Simulation summary

We ran DFT (r2SCAN) on Al2CS (C222) and found that its mean atomic volume is 15.2 Å³ per atom.
We ran r2SCAN+rVV10 on PdBi10O9Br10 (P-4) and found that its mean atomic volume is 21.6 Å³ per atom.
When In2O3 (diindium trioxide) (Pnma) is calculated with DFT (r2SCAN), the mean atomic volume is 12.4 Å³ per atom. Experimentally, In2O3 (R-3c) has a volume of 12.61 Å³/atom (diffraction).
We ran DFT (r2SCAN) on Al3La2CaO9 (P-3c1) and found that its mean atomic volume is 10.7 Å³ per atom.
We ran DFT (r2SCAN) on TaCsAs2 (C2/c) and found that its mean atomic volume is 38.3 Å³ per atom.
When Ge3Ir2Te3 (R-3) is calculated with r2SCAN+rVV10, the mean atomic volume is 22.6 Å³ per atom.
When Pd3Cu2Au4Sn (Pmmm) is calculated with r2SCAN+rVV10, the mean atomic volume is 15.5 Å³ per atom.
When Ca9Si4O16(O2) (P21) is calculated with hybrid DFT (HSE06), the mean atomic volume is 14.4 Å³ per atom.
We ran hybrid DFT (HSE06) on Zr2HfN4 (Cmcm) and found that its mean atomic volume is 12.0 Å³ per atom.
We ran r2SCAN+U on Ti7AlMg4O16 (P-1) and found that its mean atomic volume is 11.0 Å³ per atom.
We ran DFT (r2SCAN) on La2AlB10 (I-4m2) and found that its mean atomic volume is 11.7 Å³ per atom.
When LiAl2AsS2 (Cmc21) is calculated with DFT (r2SCAN), the mean atomic volume is 21.0 Å³ per atom.
When Nb3Te2Br4 (P-1) is calculated with r2SCAN+D4, the mean atomic volume is 27.1 Å³ per atom.
When Th3YCa2Sb6 (P-31m) is calculated with DFT (r2SCAN), the mean atomic volume is 33.2 Å³ per atom.
When CuSrSi (P2_13) is calculated with DFT (r2SCAN), the mean atomic volume is 22.1 Å³ per atom.
We ran DFT (r2SCAN) on MnCa2N2 (C2/m) and found that its mean atomic volume is 15.6 Å³ per atom.
We ran r2SCAN+rVV10 on CdCuLiSiSe2S2 (C2) and found that its mean atomic volume is 21.0 Å³ per atom.
We ran DFT (r2SCAN) on TiU2 (P6/mmm) and found that its mean atomic volume is 18.1 Å³ per atom.
When Ru3Pb3O10 (I4_1/amd) is calculated with DFT (r2SCAN), the mean atomic volume is 12.9 Å³ per atom.
When ilmenite-type zinc metagermanate (R-3) is calculated with DFT (r2SCAN), the mean atomic volume is 9.9 Å³ per atom.
When InLa2AsN2 (P6_3mc) is calculated with hybrid DFT (HSE06), the mean atomic volume is 22.5 Å³ per atom.
We ran DFT (r2SCAN) on Hf4TiTe4 (I4/m) and found that its mean atomic volume is 23.8 Å³ per atom.
When CoMn3Mo2N6 (R3m) is calculated with DFT (r2SCAN), the mean atomic volume is 9.6 Å³ per atom.
When Ni3Hf2Si5 (Ibam) is calculated with DFT (r2SCAN), the mean atomic volume is 13.6 Å³ per atom.
When (C3AsN3F8)3(C3AsN3IF7) (P1) is calculated with HSE06+D3, the mean atomic volume is 14.3 Å³ per atom.
When Al16Ga15Si2As31 (R3m) is calculated with HSEsol, the mean atomic volume is 22.4 Å³ per atom.
When TaTl2F7 (P2_1/c) is calculated with DFT (r2SCAN), the mean atomic volume is 17.6 Å³ per atom.
When MoPb14KS16 (I4/mmm) is calculated with r2SCAN+rVV10, the mean atomic volume is 25.8 Å³ per atom.
When LuCuZn2O4 (P-3m1) is calculated with DFT (r2SCAN), the mean atomic volume is 13.0 Å³ per atom.
When AgF2 (argentic fluoride) (R-3m) is calculated with DFT (r2SCAN), the mean atomic volume is 13.4 Å³ per atom. Experimentally, AgF2 (Pbca) has a volume of 13.59 Å³/atom (diffraction).
We ran r2SCAN+rVV10 on SnHgAg2Te4 (I-42m) and found that its mean atomic volume is 33.3 Å³ per atom.
We ran DFT (r2SCAN) on Si5As6O25 (R3) and found that its mean atomic volume is 13.3 Å³ per atom.